Calculated properties

Within DD-RSH-CAM, Ag2InBiCl6 (R3) is found to have a calculated energy gap of 4.52 eV.
Experimentally, NbB2 (P6/mmm) has a band gap of 0 eV (a metal, no gap). AlB2-type NbB2 (P6/mmm) was studied in TPSS, where its calculated energy gap equals 0.00 eV.
Within DFT (LDA), Au2Cu (I4/mcm) is found to have a calculated energy gap of 0.00 eV.
sodium oxide (Pnma) was studied in hybrid DFT (HSE06), where its calculated energy gap equals 3.49 eV.
Ca2ScO3Cl (P4/nmm) (on the lattice of Sr2ScO3Cl) was studied in hybrid DFT (HSE06), where its calculated energy gap equals 5.28 eV.
In experiments on Ga2O3 (C2/m), the band gap is 4.9 eV (bulk). Rh2O3(II)-type gallium(III) oxide was studied in hybrid DFT (HSE06), where its calculated energy gap equals 4.32 eV.
Within WC, Mn2PtGe (P4/mmm) (-3.6% uniaxial strain along [100]) is found to have a calculated energy gap of 0.00 eV.
YAgZrS4 (Imma) was studied in rev-vdW-DF2, where its calculated energy gap equals 0.57 eV.
W2VS3Se3 (Cm) was studied in HSE06+D3(BJ), where its calculated energy gap equals 0.00 eV.
Sc3BiSeTe5 (Cm) (-2% biaxial strain in the (100) plane) was studied in DFT (LDA), where its calculated energy gap equals 0.54 eV.
Cs5H3F2 (C2/m) (+2.4% biaxial strain in the (001) plane, other dimensions held) was studied in PBE0-1/3, where its calculated energy gap equals 5.17 eV.
VCu (Cmmm) (on the lattice of VIr) was studied in hybrid DFT (HSE06), where its calculated energy gap equals 0.00 eV.